Formula & Symmetry & Case & Method & Remark & Net magnetic moment [μB per atom] & observed \\
\hline
L12 PdNi₃ & - & - & DFT-LDA & - & 0.60 & Ni0.75Pd0.25 (alloy, Fm-3m): saturation moment per atom = 0.59 μB \\
hcp nickel & P6₃/mmc & (0001) surface, 12.1 Å thick film & WC & - & 0.63 & - \\
Heusler AlMn₂V & - & - & GGA-PBEsol & doubtful & 0.49 & saturation moment per atom = 0.455 μB (L2_1) \\
NbTiO₄ & I-4m2 & - & GGA-PBE & - & 0.11 & - \\
SnVS₄ & P2/m & nanosheet, 1L & HSE & - & 0.17 & - \\
SnZnNiFe & P4mm & (110) surface, 8.6 Å thick film & WC & - & 0.68 & - \\
WTiNaO₄ & P3m1 & nanosheet, 2 layers thick & HSE & - & 0.11 & - \\
TaCrTe₄ & Pmn2₁ & nanosheet, 1L & DFT-LDA & - & 0.45 & - \\
NaRuO2 & R-3m & - & optB88-vdW & - & 0.25 & - \\
FeMnSe₂ & P-3m1 & (11-20) surface, 7.6 Å thick film & GGA-PBE & - & 1.70 & - \\
CrTiSb₂ & P-3m1 & - & DFT-LDA & - & 0.47 & - \\
tetragonal diiron boride & I4/mcm & (101) surface, 4.8 Å thick film & GGA-PBEsol & - & 1.38 & - \\